Simulation summary

When the (11-20) surface of AlBiO3 (space group R-3) (7.6 Å film) is calculated with PBE+D3(BJ), the electron affinity is 3.46 eV. When nitrogen substituting for carbon (site 1 of 2) in rhombohedral SnSi3C4 (space group No. 160) (at a (111) biaxial strain of -0.5% (ordered structure's axes), site fraction 1/16) is calculated with PBEsol, the lattice constant a is 6.364 Å, the lattice constant c is 7.830 Å, the mean distance from the doped site to its 4 nearest neighbours is 1.979 Å and the change in volume per atom is -0.213 %. We ran r2SCAN on vanadium substituting for tantalum in hexagonal tantalum niobium nitride (TaNbN2) (space group No. 187) (substitution level 1/9) and found that its lattice constant a is 2.951 Å, its lattice constant c is 5.580 Å, its mean distance from the doped site to its 6 nearest neighbours is 2.176 Å and its change in volume per atom is -0.957 %. When the neutral zirconium vacancy (site 2 of 2) in a sheet of Zr3S4Se2 (27 atoms per supercell, pure elements as reference) is calculated with MACE-MPA-0 (machine-learned potential), the formation energy is 7.65 eV. When sulfur substituting for oxygen in rocksalt zinc(II) oxide (substitution level 1/16) is calculated with PBE, the substitution energy is 2.57 eV. We ran PBE on Sn4TeS3 (space group Pm-3m) (remark: doubtful: it includes the strain energy of another functional's geometry) and found that its formation energy is -0.30 eV/atom. When a 2D sheet of monoclinic Bi2Sb4Se6Te3 (space group No. 12) (1L) is calculated with PET-OMat-S+D3(BJ) (machine-learned potential), the formation energy is -0.17 eV/atom. When the neutral selenium vacancy in orthorhombic Cd4S3Se (space group No. 25) (32 atoms per supercell, pure elements as reference) is calculated with r2SCAN, the formation energy is 3.03 eV. When the (001) face-centered cubic zirconium surface (6.7 Å thick) is calculated with WC, the density of states within about 0.2 eV of the Fermi level is 1.885 states/eV per atom. When rhombohedral sodium tantalum niobium oxide (Na2TaNbO6) (space group No. 146) is calculated with HSE06, the calculated widest gap near the Fermi level is 4.092 eV and the calculated gap between filled and empty levels is 4.092 eV. We ran r2SCAN on a neutral arsenic antisite on the antimony site in orthorhombic Al4As3Sb (space group No. 25) (32-atom supercell) and found that its mean outward shift of the defect site's first shell of neighbours is -0.144 Å and its largest shift of a host atom is 0.146 Å. When a (11-20)-oriented surface of trigonal cadmium manganese telluride (CdMnTe2) (space group No. 156) (6.8 Å thick) is calculated with PBEsol (remark: not the ground state), the ionization energy is 4.85 eV. We ran PET-OMat-S (machine-learned potential) on the (100) orthorhombic intermetallic RuNi2Al3 surface (space group No. 65) (4.0 Å thick) and found that its surface energy is 1.88 J/m2. When the (010) orthorhombic intermetallic NbW surface (space group No. 65) (13.5 Å thick) is calculated with PBE (remark: doubtful: it includes the strain energy of another functional's geometry), the surface energy is 2.61 J/m2. When the (110) surface of GaAs (F-43m) is measured, the electron affinity is 4.07 eV (single crystal, (110) face, photoelectric threshold minus gap). We ran PBE0@PBE on the (110) zincblende gallium(III) arsenide surface (space group No. 216) (16.3 Å thick) and found that its electron affinity is 3.67 eV. We ran r2SCAN on triclinic K2WO4 (dipotassium tungstate) (space group No. 2) and found that its lattice constant a is 6.094 Å, its lattice constant b is 6.906 Å and its lattice constant c is 7.540 Å. When the neutral sulfur vacancy (site 3 of 3) in trigonal Sn2S3Te (space group No. 156) (24 atoms per supercell, pure elements as reference) is calculated with PET-OMAD-S (machine-learned potential) (remark: doubtful: it includes the strain energy of another functional's geometry), the formation energy is 0.95 eV. We ran HSE06 on a (110) slab of yttrium scandium indium nitride (YScInN3) (≈10-Å-thick layer) and found that its electron affinity is 2.69 eV. We ran LDA on a 2D sheet of rucklidgeite (PbBi2Te4) (space group No. 166) (2-layer) and found that its cleavage energy is 0.28 J/m2. When a neutral aluminum antisite on the indium site in rhombohedral indium aluminum oxide (InAl3O6) (space group No. 146) (40-atom supercell) is calculated with HSE06@PBE, the calculated widest gap near the Fermi level is 5.411 eV and the calculated gap between filled and empty levels is 5.411 eV. We ran WC on the (100) orthorhombic Mo2AsP surface (space group No. 31) (6.5 Å thick) (remark: doubtful: it includes the strain energy of another functional's geometry) and found that its surface energy is 2.09 J/m2. When a neutral Ge vacancy in hexagonal-diamond Ge (space group P63/mmc) (48-atom cell) is calculated with PBEsol, the mean outward shift of the defect site's first shell of neighbours is -0.430 Å and the largest shift of a host atom is 0.490 Å. We ran PBE on phosphorus substituting for carbon in tetragonal Ti3Hf2C2N3 (space group No. 139) (10% P doping) and found that its lattice constant a is 3.181 Å, its lattice constant c is 22.01 Å, its mean distance from the doped site to its 6 nearest neighbours is 2.399 Å and its change in volume per atom is 2.349 %. When a neutral selenium self-interstitial in triclinic TeSe5 (space group No. 1) (Te-rich case, periodic cell with 30 atoms) is calculated with PET-OMat-S (machine-learned potential), the formation energy is 0.63 eV. We ran HSE06@PBE on a 2D sheet of rhombohedral PbPTe3 (space group No. 148) (2-layer) and found that its ionization energy is 5.32 eV. When a (010)-oriented surface of monoclinic barium tin sulfide (BaSnS2) (space group No. 14) (18.7 Å thick) is calculated with PBE, the surface energy is 0.19 J/m2. As measured, InSe (gamma, layered, R3m) has an optical gap of 1.9 eV (few layers, 2 layers, photoluminescence). When a 2D sheet of rhombohedral InSe (indium monoselenide) (space group No. 160) (1L) is calculated with PBE+D3, the calculated band gap is 1.67 eV. We ran PBE on neutral oxygen at an interstitial site in cubic ZrAs (zirconium monoarsenide) (space group No. 225) (32-atom supercell) and found that its largest shift of a host atom is 0.302 Å. When hexagonal CrMoCN (space group No. 187) is calculated with PBEsol, the elastic constant C33 is 871.5 GPa, the elastic constant C44 is 273.2 GPa, the Poisson's ratio (Hill average) is 0.217, the longitudinal speed of sound in a polycrystal is 9.433 km/s, the transverse speed of sound in a polycrystal is 5.668 km/s and the elastic Debye temperature is 897.9 K. When a neutral sulfur antisite on the selenium site (next to 3 Mo) in trigonal MoVS2Se2 (space group No. 156) (24 atoms per supercell, pure elements as reference) is calculated with r2SCAN (remark: doubtful: it includes the strain energy of another functional's geometry), the formation energy is -0.49 eV. We ran PBE on the (0001) hexagonal close-packed nickel surface (8.2 Å thick) and found that its net magnetic moment is 0.64 μB/atom. We ran PET-OMat-S (machine-learned potential) on a neutral Ga vacancy (site 3 of 4) in Ga4AsSb3 (space group R3m) (32-atom cell, from the pure elements) and found that its formation energy is 1.81 eV.